PtTe$_{2}$ [P6$_{3}$mc]; RPA@r2SCAN; ΔE$_{f}$: -0.40 eV/atom [experiment: PtTe2 (P-3m1): formation enthalpy = -14 kcal/mol (298 K)]
In$_{2}$CuLiSe$_{2}$S$_{2}$ [C2]; r²SCAN; m$_{h}$* (harmonic average over directions): 0.458 m₀
Ba2LaRuO6 [R-3], +3% uniaxial strain along [0001]; evGW@r2SCAN; calculated band gap: 2.48 eV
Ru$_{3}$LiC [Pm$\bar{3}$m]; GGA-PBEsol; average volume per atom: 12.5 Å^3/atom
In6P4AsSb [P3m1]; PET-MAD-S 1.6 (machine-learned potential); ΔE$_{f}$: -0.32 eV/atom
InAl$_{3}$Ru$_{2}$Ag [Amm2], +2.4% biaxial strain parallel to (001); r²SCAN; average volume per atom: 15.8 Å^3/atom
Sn$_{2}$Pb$_{3}$MgSe$_{6}$ [P3m1], uniaxially strained by -1% along [11$\bar{2}$0]; SevenNet-l3i5 (machine-learned potential); average volume per atom: 27.7 Å^3/atom
Al$_{2}$In$_{3}$As$_{5}$ [R3m]; HSE06; photon energy at which the absorption coefficient reaches 10 μm⁻¹: 2.521 eV; R at 589 nm: 31.31 %; index of refraction at 589 nm: 3.521; 589 nm extinction coefficient: 0.250; index of refraction at 193 nm: 1.566; 193 nm extinction coefficient: 2.701
Y3GeN [Pm-3m]; PET-OMat-S (machine-learned potential); average volume per atom: 21.0 Å^3/atom
Co$_{4}$MoTa [P$\bar{3}$m1]; r²SCAN (remark: doubtful: the cells may be in different spin or electronic states, so their differences needn't come from the stated change); Young's modulus (Voigt–Reuss–Hill average): 209.8 GPa
hexagonal Li3Sb [P63/mmc], +2.4% biaxial strain in the (0001) plane; GGA-PBEsol; strain perpendicular to the (0001) plane: -0.082 %
orthorhombic ordered TiMo0.5W0.5PtAl5 [Fmm2], at 5 GPa; GGA-PBEsol; average volume per atom: 14.5 Å^3/atom
Sc$_{5}$Sb$_{4}$Se [I4/m]; PET-OMAD-S (machine-learned potential) (remark: without LO-TO splitting); maximum zone-center phonon frequency (no LO-TO splitting): 233 cm⁻¹
AuLi$_{3}$Cl$_{4}$ [R3m]; WC (remark: doubtful: it includes the strain energy of another functional's geometry); ΔE$_{f}$: -1.34 eV/atom
monoclinic ordered Sn0.5Ge0.5Se0.25S0.25Te0.5 [Pm], at 3 GPa; HSE06; calculated band gap: 0.31 eV
double perovskite NbLaCa$_{2}$O$_{6}$; HSE06; calculated band gap: 4.83 eV
PbSnPd$_{6}$Cd$_{4}$ [C2/m]; PET-OMat-S (machine-learned potential) (remark: without LO-TO splitting); maximum zone-center phonon frequency (no LO-TO splitting): 160 cm⁻¹
AlInPAs [P3m1], uniaxially strained by -3% along [1$\bar{1}$00]; GGA-PBEsol; m$_{h}$* (harmonic average over directions): 0.172 m₀; E$_{strained}$ − E$_{unstrained}$: 6.444 meV/atom; uniaxial tensile stress (negative in compression): -2.740 GPa
Co$_{7}$Pt$_{3}$Fe$_{2}$ [C2/m]; SOGGA; mean density of states in a window of roughly ±0.4 eV centred on E$_{F}$: 1.073 states/eV per atom; spin polarisation near the Fermi level: -57.53 %; max. atomic spin moment m$_{s}$: 2.829 μ_B
VTe$_{2}$ [P6$_{3}$mc]; rev-vdW-DF2; average volume per atom: 25.2 Å^3/atom [experiment: VTe2 (C2/m): volume = 24.47 Å³/atom (diffraction)]
CrCdTlF$_{6}$ [P312]; vdW-DF2 (remark: doubtful: it includes the strain energy of another functional's geometry); ΔE$_{f}$: -2.66 eV/atom
Ni$_{2}$Ge [P4/nmm], +2% biaxial strain parallel to (001); r²SCAN; average volume per atom: 12.4 Å^3/atom
Zn$_{2}$Au$_{2}$La [I4/mmm]; AM05; ΔE$_{f}$: -0.46 eV/atom
Ge$_{2}$HfSe$_{2}$Te$_{2}$ [C2/m]; PET-OMat-S (machine-learned potential) (remark: doubtful: it includes the strain energy of another functional's geometry); ΔE$_{f}$: -0.39 eV/atom
TiFe2Sn [P4/mmm]; GGA-PBEsol; elastic stiffness constant C$_{44}$: 117.3 GPa; Hill-averaged Poisson ratio: 0.266; longitudinal sound speed in the polycrystalline material: 6.348 km s⁻¹; aggregate shear-wave velocity V$_{S}$: 3.586 km s⁻¹; Debye temperature Θ$_{D}$ from the average sound velocity: 500.9 K
Co$_{6}$Mn$_{5}$Si [Immm]; GGA-PBEsol; mean density of states in a window of roughly ±0.4 eV centred on E$_{F}$: 0.653 states/eV per atom; spin polarisation near the Fermi level: 74.27 %; max. atomic spin moment m$_{s}$: 2.803 μ_B
SnGe$_{3}$Pb$_{6}$ [Imm2]; PET-MAD-S 1.6 (machine-learned potential); G$_{H}$: 16.71 GPa; Young's modulus (Voigt–Reuss–Hill average): 44.07 GPa; Hill-averaged Poisson ratio: 0.319; longitudinal sound speed in the polycrystalline material: 2.896 km s⁻¹; aggregate shear-wave velocity V$_{S}$: 1.492 km s⁻¹; Debye temperature Θ$_{D}$ from the average sound velocity: 152.1 K
In$_{2}$NAs [R3m]; MS2; mean density of states in a window of roughly ±0.2 eV centred on E$_{F}$: 0.174 states/eV per atom
Hg4MgSe4Te [Imm2]; GGA-PBEsol; average volume per atom: 29.7 Å^3/atom
cubic SnK$_{2}$Cl$_{6}$ [Fm$\bar{3}$m]; BLYP; calculated E$_{g}$^dir: 2.212 eV
Zn$_{2}$Mn [Pmn2$_{1}$]; SevenNet-l3i5 (machine-learned potential) (remark: without LO-TO splitting); maximum zone-center phonon frequency (no LO-TO splitting): 233 cm⁻¹
IrNi3Cu2 [P-3m1]; r²SCAN; bulk modulus B: 211 GPa